* Hf2NbRh6Zn3 (Immm), -2.25% uniaxial strain along [010]: MGGAC density of states within about 0.4 eV of the Fermi energy 0.426 states/eV per atom
* tetragonal TaIr5Al4 (P4/mmm): DFT-LDA (remark: doubtful: it includes the strain energy of another functional's geometry) E_form -0.9 eV/atom
* rhombohedral Al2Ni3As (R-3m): GGA-PBEsol (remark: doubtful: the average over energy may be far from the value at the Fermi level itself, and can even change the other way) density of states within about 0.2 eV of the Fermi energy 0.437 states/eV per atom
* trigonal Mg2CdZn3Te6 (P3m1), +1.6% equibiaxial strain in (0001): GGA-PBEsol atomic volume 31 Å3/atom
* monoclinic CsKPdO2 (C2/m): HISS atomic volume 19 Å3/atom
* orthorhombic AlHI (Immm), in the unit cell of InHI: GGA-PBEsol calculated min. direct gap 1.456 eV
* Ti2CrMn2Fe (C2/m), on the lattice of Zr2CrMn2Fe: GGA-PBEsol (remark: doubtful) density of states within about 0.2 eV of the Fermi energy 0.939 states/eV per atom, spin polarisation near the Fermi level 11.33 %, maximum local spin moment 1.523 μB
* monoclinic PbN3Cl (P21/m), +2.4% uniaxial deformation along [001]: r2SCAN meta-GGA static ε_r 44
* Cr3Si-type Mo3Sn, -1% equibiaxial strain in (001): r²SCAN+D3(BJ) density of states within about 0.2 eV of the Fermi energy 0.552 states/eV per atom, strain energy E_s 5.151 meV atom⁻¹, average in-plane normal stress (+ tensile, − compressive) -5.155 GPa
* rhombohedral MgAl2TiO6 (R3): MACE-MPA-0 (machine-learned potential) (remark: without LO-TO splitting) highest optical phonon frequency at Γ 703 cm-1
* rhombohedral NaRhTe2 (R-3m): PBEsol0 calculated min. direct gap 2.032 eV
* Ge5S4Se (R-3m): PET-OMAD-S (machine-learned potential) incompressibility 70 GPa
* Na2CdSiSe4 (I-4): r²SCAN-L harmonic average of the effective mass of holes over crystal directions 1.119 m_e
* cubic BaCuIn3 (Pm-3m): SOGGA incompressibility 46 GPa
* hexagonal TaNiAs (P63/mmc): GGA-PBEsol incompressibility 210 GPa
* monoclinic Ca3PCl3 (Pm), in the unit cell of Cd3PCl3: GGA-PBEsol lowest optical-branch frequency at the BZ center (negative for an imaginary mode) 14.50 cm-1, relative permittivity ε_r (electronic contribution, averaged over directions) 3.689, n_∞ (orientational average) 1.921
* tetragonal CaCdO2 (P4/mmm): GGA-PBEsol (remark: without LO-TO splitting) highest optical phonon frequency at Γ 398 cm-1
* rhombohedral ordered Sn0.4375Si0.5625 (R3m): GGA-PBEsol incompressibility 61 GPa
* rhombohedral Cd5Mn3Se4Te4 (R3m), in the unit cell of Cd5Zn3Se4Te4: r2SCAN meta-GGA maximum local spin moment 4.557 μB
* AgLaSn (P63/mmc): GGA-PBEsol density of states within about 0.2 eV of the Fermi energy 0.331 states/eV per atom, directionally averaged bare plasma frequency 2.353 eV, intraband plasma energy for polarisation parallel to the basal plane 2.665 eV, Drude plasma energy ħω_p along the c axis 1.550 eV, bulk resistivity × MFP, directional mean 41.54 10⁻¹⁶ Ω m², resistivity–mean free path product in the basal plane 35.45 10⁻¹⁶ Ω m²
* monoclinic ordered In0.5Ga0.5S0.5Se0.5 (C2/m): GW (G₀W₀@r²SCAN) calculated electronic band gap 2.1 eV
* tetragonal Gd3InO (P-4m2): GGA-PBEsol calculated electronic band gap 0.0 eV
* rhombohedral Zn3Al5 (R-3m): MACE-MPA-0 (machine-learned potential) E_form 0.0 eV/atom
* trigonal Mo4W5 (P-3m1), +4.5% [1-100]/[0001] shear strain: optB88-vdW density of states within about 0.2 eV of the Fermi energy 0.556 states/eV per atom, τ 6.599 GPa
* hexagonal moly disulfide (P-6m2): r²SCAN+rVV10 (remark: without LO-TO splitting) highest optical phonon frequency at Γ 471 cm-1 [experiment: MoS2 (P63/mmc): highest zone-centre phonon 470 cm⁻¹ (300 K, infrared reflectivity)]
* tetragonal Ni2PtPd (P4/mmm): SOGGA total magnetic moment per atom 0.5 μ_B/atom
* hexagonal SrHOI (P63mc): SevenNet-0 (machine-learned potential) lowest optical-branch frequency at the BZ center (negative for an imaginary mode) 28.00 cm-1
* hexagonal SrMg2Ag3 (P6/mmm): GGA-PBEsol ρ_0λ along c 7.955 10⁻¹⁶ Ω m²
* tetragonal Cs2HfBrI5 (I4mm): AM05 calculated electronic band gap 2.1 eV
* tetragonal Ag2ZnPbSe4 (I-4): GGA-PBEsol Hill shear modulus 14.09 GPa, aggregate Young's modulus Y (VRH) 38.89 GPa, stiffness matrix element C11 65.47 GPa, stiffness matrix element C12 50.43 GPa, stiffness matrix element C13 48.15 GPa, stiffness matrix element C33 63.50 GPa
* cubic HfCu4Ga (F-43m): r2SCAN meta-GGA atomic volume 14 Å3/atom
* hexagonal Mg2CoSn (P63/mmc), +2% uniaxial deformation along [11-20]: GGA-PBEsol lowest optical-branch frequency at the BZ center (negative for an imaginary mode) 79.27 cm-1